Computed values

At the DFT-PBEsol level, TiO₂ (anatase) (-0.5% uniaxial deformation along [110]) shows a volume per atom of 11.4 Å^3/atom. As measured, unstrained TiO2 (I41/amd) has a volume of 11.36 Å³/atom (diffraction).

According to DFT (LDA), tetragonal CsO₂ has a volume per atom of 20.6 Å^3/atom. Experimentally, it has a volume of 24.55 Å³/atom (diffraction).

According to DFT-PBE, Sc₂AlN₃ (P3̄m1, trigonal) (+2.4% uniaxial deformation along [0001]) has a volume per atom of 10.7 Å^3/atom.

According to GFN1-xTB (tight binding), Sn₃Si (P3m1, trigonal) (-1% biaxial strain parallel to (0001)) has a volume per atom of 30.6 Å^3/atom.

At the DFT (LDA) level, AgCuNiBi (F4̄3m, cubic) shows a volume per atom of 15.9 Å^3/atom.

According to DFT-r2SCAN, diamond-cubic Ge (Fd-3m) has a volume per atom of 22.9 Å^3/atom. When Ge (Fd-3m) is measured, the volume is 22.64 Å³/atom (298 K, diffraction).

According to r²SCAN+D3(BJ)-ATM, In₂PAs (Pmn2₁, orthorhombic) has a volume per atom of 26.8 Å^3/atom.

At the EAM (force field) level, TaW₂ (Fmmm, orthorhombic) (-1.2% biaxial strain parallel to (001)) shows a volume per atom of 16.2 Å^3/atom.